Relaxed structures from a DFT study of Cd on Zn's site in ZnTe (F-43m)

They can include metastable forms and reference structures, such as a clean host or a free molecule. Learned potentials proposed many of the starting structures, and made any amorphous part.

A periodic cell (CdTe27Zn26), relaxed in r2SCAN+rVV10:
54
Lattice="9.1221 0 -9.1221 0 9.1221 -9.1221 9.1221 9.1221 0" pbc="T T T"
Te 13.687 13.683 -16.719
Te 16.661 16.65 -16.662
Te 10.731 10.722 -16.631
Zn 9.129 6.072 -15.185
Zn 15.206 12.167 -15.202
Te 10.642 7.597 -13.677
Te 7.597 10.637 -13.684
Te 13.686 10.643 -13.681
Te 10.647 13.679 -13.683
Te 16.721 13.682 -13.684
Te 13.683 16.717 -13.684
Zn 6.082 6.086 -12.161
Zn 9.121 9.13 -12.161
Zn 12.164 12.165 -12.161
Zn 9.121 15.187 -12.176
Te 16.636 10.714 -10.732
Te 10.705 16.651 -10.706
Te 10.64 4.558 -10.642
Te 7.599 7.6 -10.643
Te 13.679 7.593 -10.642
Te 4.558 10.64 -10.641
Te 10.642 10.64 -10.642
Te 7.601 13.677 -10.644
Te 13.679 13.684 -10.646
Cd 9.127 0.043 -9.118
Zn 6.06 3.062 -9.12
Zn 12.182 3.068 -9.124
Zn 3.056 6.073 -9.111
Zn 9.121 6.088 -9.121
Zn 6.081 9.13 -9.12
Zn 12.163 9.128 -9.12
Zn 9.124 12.17 -9.118
Te 7.598 4.557 -7.605
Te 4.565 7.597 -7.599
Te 10.642 7.598 -7.602
Te 7.602 10.639 -7.6
Te 13.683 10.638 -7.601
Te 10.644 13.68 -7.598
Zn 6.067 0.002 -6.068
Zn 3.042 3.043 -6.08
Zn 9.11 3.066 -6.06
Zn 6.083 6.082 -6.08
Zn 12.163 6.086 -6.081
Zn 3.064 9.113 -6.055
Zn 9.123 9.127 -6.079
Te 4.561 4.555 -4.56
Te 7.604 7.591 -4.564
Te 10.645 10.637 -4.56
Zn 3.058 0.004 -3.053
Zn 0.007 3.062 -3.06
Zn 6.061 9.104 -3.063
Zn 6.081 3.042 -3.038
Zn 3.041 6.081 -3.039
Zn 6.069 6.069 -0.008

A periodic cell (CdTe64Zn63), relaxed in r2SCAN+rVV10:
128
Lattice="-12.1628 0 12.1628 0 12.1628 12.1628 -12.1628 12.1628 0" pbc="T T T"
Zn -3.072 3.071 0.002
Zn -6.085 6.085 0.006
Zn -9.098 9.098 0.008
Zn -6.082 3.042 3.041
Zn -9.121 6.08 3.042
Zn -3.042 6.081 3.041
Zn -6.081 9.121 3.042
Zn -3.066 0.004 3.064
Zn -0.008 3.072 3.072
Zn -12.156 9.099 3.065
Zn -9.091 12.153 3.073
Te -4.562 4.559 4.562
Te -7.602 7.599 4.561
Te -10.643 10.639 4.564
Te -13.684 13.68 4.563
Zn -6.081 0.007 6.081
Zn -9.121 3.042 6.081
Zn -3.043 3.042 6.082
Zn -12.157 6.085 6.079
Zn -6.082 6.083 6.082
Zn -0.007 6.085 6.084
Zn -9.122 9.121 6.083
Zn -3.042 9.12 6.079
Zn -12.163 12.166 6.084
Zn -6.081 12.158 6.082
Te -7.601 4.558 7.601
Te -10.643 7.599 7.602
Te -4.561 7.599 7.602
Te -13.685 10.639 7.6
Te -7.602 10.639 7.602
Te -16.724 13.681 7.603
Te -10.641 13.683 7.602
Te -13.684 16.721 7.601
Zn -9.097 0.004 9.098
Zn -6.082 3.042 9.122
Zn -12.157 3.07 9.092
Zn -9.122 6.082 9.121
Zn -3.042 6.08 9.121
Zn -18.244 9.121 9.12
Zn -12.165 9.123 9.121
Zn -6.084 9.12 9.121
Zn -0.005 9.097 9.098
Zn -3.072 12.15 9.09
Zn -15.204 12.162 9.122
Zn -9.122 12.165 9.121
Zn -12.162 15.205 9.122
Zn -6.083 15.205 9.12
Te -10.643 4.559 10.644
Te -13.685 7.599 10.64
Te -7.603 7.599 10.643
Te -16.727 10.639 10.642
Te -10.642 10.64 10.642
Te -4.564 10.638 10.642
Te -19.763 13.681 10.643
Te -13.684 13.681 10.642
Te -7.601 13.682 10.641
Te -16.724 16.721 10.643
Te -10.641 16.723 10.641
Te -13.683 19.757 10.641
Cd -12.162 0.023 12.163
Zn -9.092 3.072 12.159
Zn -12.164 6.086 12.162
Zn -6.078 6.086 12.157
Zn -15.205 9.123 12.161
Zn -9.122 9.123 12.164
Zn -3.064 9.097 12.154
Zn -18.242 12.167 12.164
Zn -12.163 12.165 12.163
Zn -6.084 12.165 12.162
Zn -15.204 15.205 12.164
Zn -9.122 15.205 12.161
Zn -12.162 18.244 12.164
Te -13.683 4.559 13.682
Te -16.724 7.599 13.684
Te -10.641 7.598 13.685
Te -19.762 10.64 13.684
Te -13.683 10.64 13.684
Te -7.6 10.639 13.685
Te -16.724 13.683 13.686
Te -10.642 13.681 13.684
Te -4.563 13.681 13.682
Te -19.746 16.739 13.684
Te -13.684 16.723 13.685
Te -7.602 16.721 13.684
Te -16.735 19.75 13.685
Te -10.641 19.758 13.685
Te -22.71 13.773 13.78
Te -13.766 22.718 13.765
Zn -9.121 6.082 15.205
Zn -12.162 9.123 15.204
Zn -6.082 9.121 15.205
Zn -15.204 12.165 15.204
Zn -9.122 12.162 15.204
Zn -18.244 15.206 15.205
Zn -12.164 15.205 15.204
Zn -15.205 18.244 15.206
Te -13.684 7.598 16.723
Te -16.724 10.639 16.724
Te -10.641 10.638 16.726
Te -19.748 13.683 16.741
Te -13.685 13.682 16.725
Te -7.602 13.681 16.724
Te -22.805 16.739 16.742
Te -16.724 16.721 16.725
Te -10.642 16.721 16.724
Te -19.765 19.762 16.724
Te -13.685 19.75 16.736
Te -16.737 22.802 16.737
Zn -9.12 9.121 18.244
Zn -12.162 12.165 18.242
Zn -21.284 15.206 18.245
Zn -15.204 15.206 18.243
Zn -18.244 18.246 18.244
Zn -15.206 21.284 18.244
Te -16.739 13.683 19.749
Te -13.683 16.738 19.748
Te -13.683 10.638 19.761
Te -10.642 13.681 19.763
Te -19.764 16.721 19.764
Te -22.803 19.749 19.752
Te -16.723 19.762 19.766
Te -19.751 22.802 19.751
Zn -21.283 18.244 21.283
Zn -15.205 18.245 21.283
Te -13.779 13.771 22.709
Te -22.721 22.718 22.723
Te -16.743 16.739 22.803
Te -19.752 19.75 22.803

A periodic cell (CdTe27Zn26), relaxed in HSE06:
54
Lattice="9.1221 0 -9.1221 0 9.1221 -9.1221 9.1221 9.1221 0" pbc="T T T"
Te 13.687 13.683 -16.719
Te 16.661 16.65 -16.662
Te 10.731 10.722 -16.631
Zn 9.129 6.072 -15.185
Zn 15.206 12.167 -15.202
Te 10.642 7.597 -13.677
Te 7.597 10.637 -13.684
Te 13.686 10.643 -13.681
Te 10.647 13.679 -13.683
Te 16.721 13.682 -13.684
Te 13.683 16.717 -13.684
Zn 6.082 6.086 -12.161
Zn 9.121 9.13 -12.161
Zn 12.164 12.165 -12.161
Zn 9.121 15.187 -12.176
Te 16.636 10.714 -10.732
Te 10.705 16.651 -10.706
Te 10.64 4.558 -10.642
Te 7.599 7.6 -10.643
Te 13.679 7.593 -10.642
Te 4.558 10.64 -10.641
Te 10.642 10.64 -10.642
Te 7.601 13.677 -10.644
Te 13.679 13.684 -10.646
Cd 9.127 0.043 -9.118
Zn 6.06 3.062 -9.12
Zn 12.182 3.068 -9.124
Zn 3.056 6.073 -9.111
Zn 9.121 6.088 -9.121
Zn 6.081 9.13 -9.12
Zn 12.163 9.128 -9.12
Zn 9.124 12.17 -9.118
Te 7.598 4.557 -7.605
Te 4.565 7.597 -7.599
Te 10.642 7.598 -7.602
Te 7.602 10.639 -7.6
Te 13.683 10.638 -7.601
Te 10.644 13.68 -7.598
Zn 6.067 0.002 -6.068
Zn 3.042 3.043 -6.08
Zn 9.11 3.066 -6.06
Zn 6.083 6.082 -6.08
Zn 12.163 6.086 -6.081
Zn 3.064 9.113 -6.055
Zn 9.123 9.127 -6.079
Te 4.561 4.555 -4.56
Te 7.604 7.591 -4.564
Te 10.645 10.637 -4.56
Zn 3.058 0.004 -3.053
Zn 0.007 3.062 -3.06
Zn 6.061 9.104 -3.063
Zn 6.081 3.042 -3.038
Zn 3.041 6.081 -3.039
Zn 6.069 6.069 -0.008

A periodic cell (CdTe27Zn26), relaxed in DD-RSH-CAM:
54
Lattice="9.1221 0 -9.1221 0 9.1221 -9.1221 9.1221 9.1221 0" pbc="T T T"
Te 13.687 13.683 -16.719
Te 16.661 16.65 -16.662
Te 10.731 10.722 -16.631
Zn 9.129 6.072 -15.185
Zn 15.206 12.167 -15.202
Te 10.642 7.597 -13.677
Te 7.597 10.637 -13.684
Te 13.686 10.643 -13.681
Te 10.647 13.679 -13.683
Te 16.721 13.682 -13.684
Te 13.683 16.717 -13.684
Zn 6.082 6.086 -12.161
Zn 9.121 9.13 -12.161
Zn 12.164 12.165 -12.161
Zn 9.121 15.187 -12.176
Te 16.636 10.714 -10.732
Te 10.705 16.651 -10.706
Te 10.64 4.558 -10.642
Te 7.599 7.6 -10.643
Te 13.679 7.593 -10.642
Te 4.558 10.64 -10.641
Te 10.642 10.64 -10.642
Te 7.601 13.677 -10.644
Te 13.679 13.684 -10.646
Cd 9.127 0.043 -9.118
Zn 6.06 3.062 -9.12
Zn 12.182 3.068 -9.124
Zn 3.056 6.073 -9.111
Zn 9.121 6.088 -9.121
Zn 6.081 9.13 -9.12
Zn 12.163 9.128 -9.12
Zn 9.124 12.17 -9.118
Te 7.598 4.557 -7.605
Te 4.565 7.597 -7.599
Te 10.642 7.598 -7.602
Te 7.602 10.639 -7.6
Te 13.683 10.638 -7.601
Te 10.644 13.68 -7.598
Zn 6.067 0.002 -6.068
Zn 3.042 3.043 -6.08
Zn 9.11 3.066 -6.06
Zn 6.083 6.082 -6.08
Zn 12.163 6.086 -6.081
Zn 3.064 9.113 -6.055
Zn 9.123 9.127 -6.079
Te 4.561 4.555 -4.56
Te 7.604 7.591 -4.564
Te 10.645 10.637 -4.56
Zn 3.058 0.004 -3.053
Zn 0.007 3.062 -3.06
Zn 6.061 9.104 -3.063
Zn 6.081 3.042 -3.038
Zn 3.041 6.081 -3.039
Zn 6.069 6.069 -0.008
